Computed values

formula  symmetry  method  average volume per atom [Å³ per atom]  observed
stishovite (O2Si)  P42/mnm  GGA-PBEsol  8  volume = 7.77 Å³/atom (300 K, diffraction)
tetragonal Al3Mn4  I4/mmm  PET-OMat-S (machine-learned potential)  12  -